PBEsol gives defect chalcopyrite Ga$_2$MnS$_4$ (+1.5% equibiaxial strain in (001)) (remark: without LO-TO splitting) a highest phonon wavenumber at q = 0 (without LO–TO splitting) of 348 1/cm. r²SCAN gives intermetallic ZrCu$_2$Ni$_2$Ga (Imm2) an atomic volume of 13 Å³/atom. LDA predicts that intermetallic Mg$_2$ZnIn (Cmmm) (in the Mg$_2$AuIn lattice) has a calculated band gap of 0.0 eV. PBEsol gives SrPd2GaP (I4mm) a D(E) averaged from about 0.2 eV below to about 0.2 eV above E$_F$ of 0.587 states/eV per atom, an arithmetic mean of the Voigt and Reuss shear moduli of 32.92 GPa, an isotropic Young's modulus in the Voigt–Reuss–Hill (VRH) scheme of 88.34 GPa, an elastic constant C$_{11}$ of 148.4 GPa, an elastic constant C$_{12}$ of 42.83 GPa and an elastic constant C$_{13}$ of 81.66 GPa. HSE06 gives Au2HgSnTe4 (I-42m) a D(E) averaged from about 0.2 eV below to about 0.2 eV above E$_F$ of 0.028 states/eV per atom. PBEsol gives Rb5AuI4 (I4/mmm) an atomic volume of 47 Å³/atom. HSE06 gives the lutetium scandium cobalt carbide LuSc$_2$Co$_3$C$_6$ (C2) a calculated band gap of 0.0 eV. HSE06 predicts that the scandium niobium oxide ScNbO$_4$ (Cmc2$_1$) (+2.4% (001) biaxial strain, out-of-plane dimension fixed) has a lowest zone-center optical phonon frequency (negative if imaginary) of 53.10 1/cm. r²SCAN predicts that CuGaSSe (Cc) has an average bond length from Se to its 4 closest atoms of 2.423 Å and an average bond length from S to its 4 closest atoms of 2.294 Å. PBEsol predicts that the lithium yttrium phosphide Li$_3$YP$_2$ (P$\bar{3}$m1) has a lowest zone-center optical phonon frequency (negative if imaginary) of 161.8 1/cm. r²SCAN predicts that RbMoSO6 (P312) (remark: doubtful: differences from other cells or methods may come from unequal k-meshes, smearings or other settings) has a max. atomic spin moment m$_s$ of 0.576 μB. MACE-MPA-0 (machine-learned potential) gives intermetallic Ta$_4$Nb$_4$MnFe (Cmmm) (+2.4% strain along [010], no Poisson relaxation) a ΔE vs. the undeformed cell of 9.550 meV/atom and a uniaxial stress (+ tensile, − compressive) of 7.667 GPa. TM predicts that PbCdS2 (R-3m) has an atomic volume of 23 Å³/atom. PBEsol predicts that NbTa2W3 (P-3m1) (remark: without LO-TO splitting) has a highest phonon wavenumber at q = 0 (without LO–TO splitting) of 240 1/cm. r²SCAN+D3(BJ) gives Al$_4$Ga$_4$Se$_7$Te (P3m1) an electron effective mass m* of 0.58 m₀. PBE0 gives HNaS (I4/m) (-1.2% equibiaxial strain in (001)) a calculated band gap of 4.7 eV. PET-OMat-S (machine-learned potential) predicts that intermetallic TaW$_3$Mo$_4$ (Pmmm) (+0.75% equibiaxial strain in (100)) (remark: without LO-TO splitting) has a highest phonon wavenumber at q = 0 (without LO–TO splitting) of 249 1/cm. G0W0+BSE gives the barium tungsten sulfide BaWS$_4$ (I4$_1$/a) a binding energy E$_b$ of the lowest-energy direct exciton of 0.669 eV and a lowest optically allowed excitonic transition energy of 2.581 eV. LDA gives HgSe$_2$Te$_4$Zn$_5$ (P3m1) (remark: doubtful: the gap is so narrow that the bands may be inverted) an electron effective mass m* of 0.05 m₀. r²SCAN+SOC gives the titanium niobium silicide TiNbSi$_4$ (F222) an atomic volume of 14 Å³/atom. PBEsol gives the magnesium mercury zinc sulfide Mg$_2$Hg$_2$ZnS$_5$ (R3m) a Debye temperature from elastic constants of 227.6 K. WC gives CsCl-type InRh (+0.8% equibiaxial strain in (110)) a D(E) averaged from about 0.2 eV below to about 0.2 eV above E$_F$ of 0.621 states/eV per atom and an avg. Fermi velocity v$_F$ of 3.965 10⁵ m/s. r²SCAN+SOC predicts that intermetallic TaVW$_2$ (P2/m) has a D(E) averaged from about 0.2 eV below to about 0.2 eV above E$_F$ of 0.878 states/eV per atom and an avg. Fermi velocity v$_F$ of 4.447 10⁵ m/s. PBEsol predicts that GeMgP$_2$ (P$\bar{4}$m2) (-1% [100] uniaxial strain) has a lowest zone-center optical phonon frequency (negative if imaginary) of 87.88 1/cm. TASK gives the tin molybdenum oxide SnMoO$_4$ (I4$_1$md) (remark: not the ground state) a net magnetization of 0.3 μB per atom. PBEsol predicts that Li3H2F (Immm) has a formation energy per atom of -1.3 eV atom⁻¹. PBEsol predicts that ZrNbRe2 (P4/mmm) (shear strain of +2.25% between the [100] and [001] directions) has a D(E) averaged from about 0.2 eV below to about 0.2 eV above E$_F$ of 0.591 states/eV per atom, an avg. Fermi velocity v$_F$ of 5.465 10⁵ m/s, a ΔE vs. the undeformed cell of 2.530 meV/atom and a σ$_{shear}$ of 2.215 GPa. r²SCAN predicts that AsB$_2$P (Pmc2$_1$) (+2.4% (001) biaxial strain, out-of-plane dimension fixed) has a ΔE vs. the undeformed cell of 18.83 meV/atom and a direction-averaged in-plane stress σ$_{ip}$ (positive for tension) of 9.425 GPa. HSE12s gives hcp Cd (remark: doubtful: the k-mesh, or the interpolation on it, may be too coarse) a D(E) averaged from about 0.4 eV below to about 0.4 eV above E$_F$ of 0.261 states/eV per atom. PBEsol+SOC gives Ge$_2$SiSn (R3m) a D(E) averaged from about 0.2 eV below to about 0.2 eV above E$_F$ of 0.052 states/eV per atom. r²SCAN gives Hg2Cd3S4Se (R3m) (+1% biaxial strain in the (0001) plane) an out-of-plane strain normal to (0001) of -0.955 %. SevenNet-l3i5 (machine-learned potential) predicts that intermetallic LuRu$_2$ (Fd$\bar{3}$m) has a polycrystalline longitudinal sound velocity of 4.189 km/s, an isotropic aggregate V$_S$ of 1.595 km/s and a Debye temperature from elastic constants of 207.9 K. Measurements on LuRu2 (P63/mmc) find a Debye temperature of 250 K (calorimetric, T³ term of the low-temperature heat capacity).